DFT results

PdPtSi(10-10) surface (P-62m), 22.4 Å thick / GGA-PBE / density of electronic states g(E) within roughly 0.2 eV on either side of the Fermi level 0.235 states/eV per atom
NbSiC2(10-10) surface (P63mc), 13.7 Å thick / DFT-LDA / density of electronic states g(E) within roughly 0.2 eV on either side of the Fermi level 0.399 states/eV per atom
gamma-Nb4N3(1 0 0) surface (I4/mmm), 10.9 Å thick / GGA-PBE / density of electronic states g(E) within roughly 0.2 eV on either side of the Fermi level 0.459 states/eV per atom
RhCo (R-3m), (10-11) surface, 4.5 Å film / r2SCAN meta-GGA / density of electronic states g(E) within roughly 0.2 eV on either side of the Fermi level 1.009 states/eV per atom / spin polarisation near the Fermi level -23.69 % / highest spin magnetic moment among all atomic sites 2.135 μB
W2Mo3 (C2/m), (100) surface, 10.5 Å film / GGA-PBEsol / density of electronic states g(E) within roughly 0.2 eV on either side of the Fermi level 0.836 states/eV per atom
NiPdGe2 (Pmn21), (100) surface, 3.5 Å film / GGA-PBEsol / density of electronic states g(E) within roughly 0.2 eV on either side of the Fermi level 0.600 states/eV per atom
Fe2MgO3 (I4/mmm) / DFT-LDA / density of electronic states g(E) within roughly 0.2 eV on either side of the Fermi level 0.329 states/eV per atom / spin polarisation near the Fermi level -99.27 % / highest spin magnetic moment among all atomic sites 3.663 μB
1T-tantalum disulphide, two-dimensional crystal, 3-layer slab / GGA-PBE / density of electronic states g(E) within roughly 0.2 eV on either side of the Fermi level 0.483 states/eV per atom
PtSeTe (P3m1) / r2SCAN meta-GGA / density of electronic states g(E) within roughly 0.2 eV on either side of the Fermi level 0.293 states/eV per atom / average Fermi velocity 5.077 10⁵ m/s
ordered Ta0.25Nb0.75S2(1 0 0) surface (Cmmm), 12.7 Å thick / WC / density of electronic states g(E) within roughly 0.2 eV on either side of the Fermi level 0.553 states/eV per atom
L10 FeNi (P4/mmm) / GGA-PBEsol / density of electronic states g(E) within roughly 0.2 eV on either side of the Fermi level 0.620 states/eV per atom / average Fermi velocity 4.495 10⁵ m/s / spin polarisation near the Fermi level -34.44 % / highest spin magnetic moment among all atomic sites 2.558 μB [measured: FeNi (alloy, Fm-3m): ordered moment = 2.6 μB (for Fe, neutron diffuse scattering)]
tellurium(0 0 1) surface (Pm-3m), 9.6 Å thick / DFT-LDA / density of electronic states g(E) within roughly 0.2 eV on either side of the Fermi level 0.703 states/eV per atom